Computed values

DFT-r2SCAN gives HfN₄Ti₂Zr (No. 119) a V/N of 10.8 Å³/atom. DFT-r2SCAN predicts that L12 YAl3 (Pm-3m) (remark: doubtful) has a mean density of states in a window of roughly ±0.2 eV centred on E_F of 0.279 states/eV per atom. DFT-r2SCAN predicts that VMoN (I41md) has a V/N of 11.1 Å³/atom. DFT-HSE06 predicts that GaInN₂ (No. 115) has a theoretical VBM–CBM gap of 1.44 eV. As measured, In0.5Ga0.5N (alloy, wurtzite, P63mc) has a band gap of 1.75 eV (film, 295 K, optical absorption).